DFT results

Al3BN4 [P-43m], +0.5% biaxial strain in the (110) plane by HSE06 → theoretical E_gap 4.6 eV
ordered Ba0.5Ca0.5Mg [#123] by PBEsol → lowest Γ-point phonon frequency excluding acoustic modes (imaginary reported as negative) 25.51 cm-1
PtAu3 [#123], using the NiAu3 cell parameters by r2SCAN → electronic DOS in a window of about ±0.2 eV centered on the Fermi energy 0.303 states/eV per atom, average electron speed at the Fermi level 10.13 10⁵ m/s
Sr3CaSiGeO8 [#5] by MACE-MPA-0 (machine-learned potential) → atomic volume 16 Å3/atom
ZrIrCuIn [F-43m] by TM → atomic volume 17 Å3/atom
MoB2 [#194], using the CrB2 cell parameters by PBEsol → electronic DOS in a window of about ±0.4 eV centered on the Fermi energy 0.204 states/eV per atom
MgO [#136] by optB88-vdW → lowest Γ-point phonon frequency excluding acoustic modes (imaginary reported as negative) 100.5 cm-1
BeZn3STe3 [#160] by PBEsol → elastic Debye temperature θD 268.6 K
Mg2TeF2 [#139] by LDA → electronic DOS in a window of about ±0.2 eV centered on the Fermi energy 0.124 states/eV per atom
CdZn3O4 [P-4m2] by TM → atomic volume 13 Å3/atom
ordered Hf0.75Ti0.25Se2 [#12] by PBEsol → G_VRH 40.99 GPa, modulus of elasticity (Hill average) 100.3 GPa, νH 0.223, speed of sound (longitudinal, polycrystalline) 3.998 km/s, polycrystalline shear wave velocity 2.387 km/s, elastic Debye temperature θD 275.1 K
AlBAs2 [#115], under biaxial strain of -1% in the (001) plane by r2SCAN → lowest Γ-point phonon frequency excluding acoustic modes (imaginary reported as negative) 130.8 cm-1, average lattice thermal conductivity at room temperature 91.69 W/m·K, lattice thermal conductivity perpendicular to the c axis at room temperature 96.21 W/m·K, lattice thermal conductivity in the c direction at room temperature 82.64 W/m·K, average κL at room temperature (isotopically pure) 92.90 W/m·K
Ca2PbSb2 [#71] by MACE-MPA-0 (machine-learned potential) → bulk modulus B 36 GPa
AgHg2GaTe4 [I-42m], -2.4% biaxial strain in the (001) plane by r2SCAN (remark: without LO-TO splitting) → highest-frequency Γ mode without LO–TO splitting 195 cm-1
ScAl2B6 [#191] by PET-OMat-S (machine-learned potential) → atomic volume 9 Å3/atom
Ta5Rh [#123], under biaxial strain of -2% in the (001) plane by PBEsol → electronic DOS in a window of about ±0.2 eV centered on the Fermi energy 0.786 states/eV per atom, average in-plane normal stress (+ tensile, − compressive) -6.217 GPa
AgCuAl4 [#156] by r2SCAN (remark: doubtful) → electronic DOS in a window of about ±0.2 eV centered on the Fermi energy 0.333 states/eV per atom
LiAlSe2 [#115] by PBEsol+SOC → theoretical E_gap 2.1 eV; vs experiment: LiAlSe2 (Pna21): band gap = 3.6 eV (powder, optical band gap)
Ag2In4Ni2BiSb3 [#5] by HSE06 → electronic DOS in a window of about ±0.4 eV centered on the Fermi energy 0.371 states/eV per atom
Cu2ZnCl4 [#111] by HSE06 → theoretical E_gap 3.1 eV
alpha-GeTe [R3m], -0.5% biaxial strain in the (0001) plane by PBEsol (remark: doubtful: two programs disagree under PBEsol) → average lattice thermal conductivity at room temperature 4.401 W/m·K, lattice thermal conductivity perpendicular to the c axis at room temperature 4.726 W/m·K, average κL at room temperature (isotopically pure) 4.512 W/m·K; vs experiment: GeTe (R3m): thermal conductivity = 3 W/(m K) (1e+21 carriers per cm³, 300 K, lattice part, pristine, p-type)
Te4As3PI4 [#156] by HSE06+D3 → theoretical E_gap 1.4 eV
Hf4InGa [C2/m], on the lattice of Ti4InGa by PBEsol → theoretical E_gap 0.0 eV
Sr3OTe2 [#164] by DD-RSH-CAM → theoretical E_gap 2.4 eV
Na2Li2ZrO4 [#12] by r²SCAN+D3(BJ)-ATM → CBM effective mass 0.65 m_0
AgAlSeTe [#9] by r2SCAN → unit-cell edge length a 8.748 Å, lattice constant b 8.758 Å, lattice parameter c 7.123 Å, ρ_calc 5.143 g/cc, nearest-neighbor distance averaged over all atoms 2.529 Å, β angle of the conventional unit cell 126.1 °
TaPt2 [Immm] by r²SCAN+SOC → electronic DOS in a window of about ±0.2 eV centered on the Fermi energy 0.512 states/eV per atom, average electron speed at the Fermi level 5.975 10⁵ m/s
Hf2TiO6 [#164] by HSE06+D3(BJ) → theoretical E_gap 3.8 eV
COTe [#160] by optPBE-vdW (remark: without LO-TO splitting) → highest-frequency Γ mode without LO–TO splitting 1901 cm-1
KF2 [#139] by PBEsol → electronic DOS in a window of about ±0.2 eV centered on the Fermi energy 1.557 states/eV per atom, average electron speed at the Fermi level 0.743 10⁵ m/s
VNb2TaC4 [Pmm2] by PBEsol → bulk modulus B 322 GPa
BaSrMg3O5 [#44] by rigid-ion Morse (force field) → bulk modulus B 97 GPa